First-principles data

1. CaRbH₂F (space group P4/mmm), [100] axis strained by +1.6%, remaining dimensions unchanged: DFT (PBEsol) lowest optical phonon frequency at Γ (imaginary shown as negative) 58.40 cm⁻¹, relative permittivity εr (electronic contribution, averaged over directions) 2.881, mean long-wavelength refractive index 1.697
2. SnPb₂Se₂Te (space group P3̄m1), +3% (101̄0) biaxial strain: r2SCAN meta-GGA volume 31.4 Å³ per atom
3. Al6PAs5 (space group P-4m2), at 1 GPa: r2SCAN meta-GGA volume 22.2 Å³ per atom
4. AlPd₂Hf (space group P6₃/mmc): GAM calculated VBM–CBM gap 0.00 eV [experiment: AlPd2Hf (L2_1, Fm-3m): band gap = 0 eV (a metal, no gap)]
5. ZnO (space group F-43m): PET-MAD-S 1.6 (machine-learned potential) volume 11.8 Å³ per atom [experiment: ZnO (P63mc): volume = 11.90 Å³/atom (293 K, diffraction)]
6. Ag₃SO₄F (space group P4̄3m), uniaxial strain ∥ [110]: -2%: r2SCAN+D4 volume 13.6 Å³ per atom
7. NbHfC₂ (space group R3̄m), +2% (112̄0) biaxial strain: MGGAC Fermi-surface average of vF 6.577 10⁵ m/s
8. Pt₄Nb (space group I4/m): PET-OMat-S (machine-learned potential) bulk modulus K 245 GPa